{"formula": "LaZrSi", "sg": "P4/nmm", "xc": "DFT-PBEsol", "V/N [Å^3/atom]": 24}
{"formula": "Mn6CN2", "sg": "P-31m", "xc": "MACE-MPA-0 (machine-learned potential)", "V/N [Å^3/atom]": 10}
{"formula": "CoNi3Pt4", "sg": "P1", "xc": "DFT-r2SCAN", "V/N [Å^3/atom]": 13}
{"formula": "Gd3Ni3Al2Ga", "sg": "Amm2", "xc": "DFT-PBEsol", "V/N [Å^3/atom]": 18}
{"formula": "hcp cobalt metal", "sg": "P63/mmc", "xc": "PET-OMat-S (machine-learned potential)", "V/N [Å^3/atom]": 11, "expt.": "volume = 11.07 Å³/atom (diffraction)"}
{"formula": "Zn3CdHg2O6", "sg": "Cm", "xc": "BEEF-vdW", "V/N [Å^3/atom]": 14}
{"formula": "Ta2WCo5", "sg": "Pmmm", "xc": "DFT-PBEsol", "V/N [Å^3/atom]": 12}
{"formula": "RhCuAg7", "sg": "Imm2", "xc": "DFT-PBEsol", "V/N [Å^3/atom]": 16}